Calculated properties

With DFT (PBEsol), we obtain for B2 CoAl [Pm-3m] (at 6 GPa) (remark: without LO-TO splitting) a highest-frequency Γ mode without LO–TO splitting of 360 cm^-1.
Experiment gives ZnO (P63mc) a highest zone-centre phonon of 552 cm⁻¹ (the silent B1 mode, at 10 K, by inelastic neutron scattering, on a single crystal). With DFT (PBE), we obtain for B3 ZnO (remark: without LO-TO splitting) a highest-frequency Γ mode without LO–TO splitting of 360 cm^-1.
With DFT (PBE), we obtain for TiTaRu2 [P4/mmm] (-1% uniaxial strain along [001]) (remark: without LO-TO splitting) a highest-frequency Γ mode without LO–TO splitting of 258 cm^-1.
Experimentally, unstrained Te (P3121) has a highest zone-centre phonon of 141.2 cm⁻¹ (powder, Raman). Calculations on t-Te (+3% biaxial strain in the (0001) plane) with PBEsol+D3 (remark: without LO-TO splitting) yield a highest-frequency Γ mode without LO–TO splitting of 125 cm^-1.
When unstrained ZnTe (zinc blende, F-43m) is measured, the highest zone-centre phonon is 177 cm⁻¹ (single crystal, 300 K, off-resonance Raman). Calculations on ZnTe [P6422] (+0.75% biaxial strain in the (0001) plane) with DFT (PBEsol) (remark: without LO-TO splitting) yield a highest-frequency Γ mode without LO–TO splitting of 202 cm^-1.
With PET-OMat-S (machine-learned potential), we obtain for TaWO4 (tantalum tungsten oxide) [P-42_1m] (remark: doubtful: it relaxed to a cell whose proportions differ from the given one's by over 8%; without LO-TO splitting) a highest-frequency Γ mode without LO–TO splitting of 788 cm^-1.
With PET-MAD-S 1.6 (machine-learned potential), we obtain for In2WO6 [P42/mnm] (-1% biaxial strain in the (001) plane) (remark: without LO-TO splitting) a highest-frequency Γ mode without LO–TO splitting of 862 cm^-1.
With PET-OMAD-S (machine-learned potential), we obtain for SnSi3CGe3 [Cm] (remark: without LO-TO splitting) a highest-frequency Γ mode without LO–TO splitting of 710 cm^-1.
Calculations on InGaNSb [P3m1] with DFT (PBE) (remark: without LO-TO splitting) yield a highest-frequency Γ mode without LO–TO splitting of 511 cm^-1.
Calculations on a sheet of TaSe2 with PET-MAD-S 1.6 (machine-learned potential) (remark: without LO-TO splitting) yield a highest-frequency Γ mode without LO–TO splitting of 262 cm^-1.
Calculations on HfNbSi2O8 [I-4m2] with DFT (PBE) (remark: without LO-TO splitting) yield a highest-frequency Γ mode without LO–TO splitting of 1005 cm^-1.
Calculations on B2 RuSi with MACE-MPA-0 (machine-learned potential) (remark: without LO-TO splitting) yield a highest-frequency Γ mode without LO–TO splitting of 244 cm^-1.
Calculations on NiAs-type NiBi (-2% uniaxial strain along [0001]) with r2SCAN meta-GGA (remark: without LO-TO splitting) yield a highest-frequency Γ mode without LO–TO splitting of 227 cm^-1.
Calculations on NaSb2NbO6 [P4mm] with SevenNet-l3i5 (machine-learned potential) (remark: without LO-TO splitting) yield a highest-frequency Γ mode without LO–TO splitting of 848 cm^-1.
With DFT (PBEsol), we obtain for cubic perovskite RbZnF3 [Pm-3m] (remark: without LO-TO splitting) a highest-frequency Γ mode without LO–TO splitting of 375 cm^-1.
Calculations on ordered Hf0.5Zr0.5O2 [P-4m2] (-1% biaxial strain in the (001) plane) with MACE-MPA-0 (machine-learned potential) (remark: without LO-TO splitting) yield a highest-frequency Γ mode without LO–TO splitting of 651 cm^-1.
Calculations on ordered Ge1.5Si1.5N4 [R3] with PET-OMat-S (machine-learned potential) (remark: without LO-TO splitting) yield a highest-frequency Γ mode without LO–TO splitting of 880 cm^-1.
As measured, PtS2 (P-3m1) has a highest zone-centre phonon of 343 cm⁻¹ (film, Raman). Calculations on PtS2 (platinum sulfide) [P-3m1] (-1% biaxial strain in the (0001) plane) with DFT-LDA (remark: without LO-TO splitting) yield a highest-frequency Γ mode without LO–TO splitting of 355 cm^-1.
Calculations on ordered Ga0.5Al0.5P [Pmn2_1] (+3% biaxial strain in the (001) plane, other dimensions held) with DFT (PBEsol) (remark: without LO-TO splitting) yield a highest-frequency Γ mode without LO–TO splitting of 408 cm^-1.
With DFT-LDA, we obtain for HfSi7C8 [P3m1] (on the lattice of GeSi7C8) (remark: without LO-TO splitting) a highest-frequency Γ mode without LO–TO splitting of 975 cm^-1.
With PET-OMAD-S (machine-learned potential), we obtain for the Ti-V-Re compound TiVRe [Imma] (remark: without LO-TO splitting) a highest-frequency Γ mode without LO–TO splitting of 396 cm^-1.
Experimentally, unstrained AgCl (Fm-3m) has a highest zone-centre phonon of 119 cm⁻¹ (25 K, far-infrared reflection). With DFT (PBE), we obtain for B1 AgCl (-2% biaxial strain in the (111) plane) (remark: without LO-TO splitting) a highest-frequency Γ mode without LO–TO splitting of 106 cm^-1.
With PET-OMat-S+D3(BJ) (machine-learned potential), we obtain for ordered Sc0.5In0.5N [R-3m] (+1.5% biaxial strain in the (0001) plane) (remark: without LO-TO splitting) a highest-frequency Γ mode without LO–TO splitting of 551 cm^-1.
With DFT-LDA, we obtain for Na2MgZnAs2 (sodium magnesium zinc arsenide) [P-4m2] (+2% biaxial strain in the (001) plane) (remark: without LO-TO splitting) a highest-frequency Γ mode without LO–TO splitting of 312 cm^-1.
Calculations on HfSn2GeO8 [Pmmm] with MACE-MPA-0 (machine-learned potential) (remark: without LO-TO splitting) yield a highest-frequency Γ mode without LO–TO splitting of 788 cm^-1.
Experimentally, unstrained GaSe0.75S0.25 (alloy, P-6m2) has a highest zone-centre phonon of 324.9 cm⁻¹ (300 K, Raman scattering). With DFT-LDA, we obtain for ordered GaSe0.75S0.25 [P3m1] (-3.6% biaxial strain in the (0001) plane) (remark: without LO-TO splitting) a highest-frequency Γ mode without LO–TO splitting of 365 cm^-1.
Calculations on ordered Ge0.75Si0.25 [P-6m2] (+3% uniaxial strain along [0001], other dimensions held) with GFN1-xTB (tight binding) (remark: without LO-TO splitting) yield a highest-frequency Γ mode without LO–TO splitting of 313 cm^-1.
Calculations on NaMgP (sodium magnesium phosphide) [P6_3mc] with DFT (PBEsol) (remark: without LO-TO splitting) yield a highest-frequency Γ mode without LO–TO splitting of 364 cm^-1.
Calculations on MgSnN2 (magnesium tin nitride) [R3m] with PBE+D3(BJ) (remark: without LO-TO splitting) yield a highest-frequency Γ mode without LO–TO splitting of 644 cm^-1.
With DFT (PBE), we obtain for C11b Cr2Al [I4/mmm] (+2% uniaxial strain along [110]) (remark: without LO-TO splitting) a highest-frequency Γ mode without LO–TO splitting of 380 cm^-1.
With PET-OMat-S (machine-learned potential), we obtain for the W-Ta compound WTa2 [P-3m1] (remark: without LO-TO splitting) a highest-frequency Γ mode without LO–TO splitting of 154 cm^-1.
With r2SCAN meta-GGA, we obtain for ScIn2AlN4 (scandium indium aluminum nitride) [P3m1] (on the lattice of ScIn2GaN4) (remark: without LO-TO splitting) a highest-frequency Γ mode without LO–TO splitting of 729 cm^-1.